## 1T-PdSe<sub>2</sub>, uniaxial [0001] strain of +2%
r2SCAN meta-GGA results
volume: 20.8 Å³/atom
expt.: unstrained PdSe2 (Pbca): volume = 21.20 Å³/atom (diffraction)

## CuAl5 [C2/m]
DFT-LDA results
volume: 14.9 Å³/atom

## In4GaP2Sb3 [R3m], +0.8% biaxial strain in the (0001) plane
HSE06 hybrid DFT results
volume: 30.3 Å³/atom

## HfTiMn<sub>4</sub> [F-43m, no. 216]
AM05 results
volume: 12.8 Å³/atom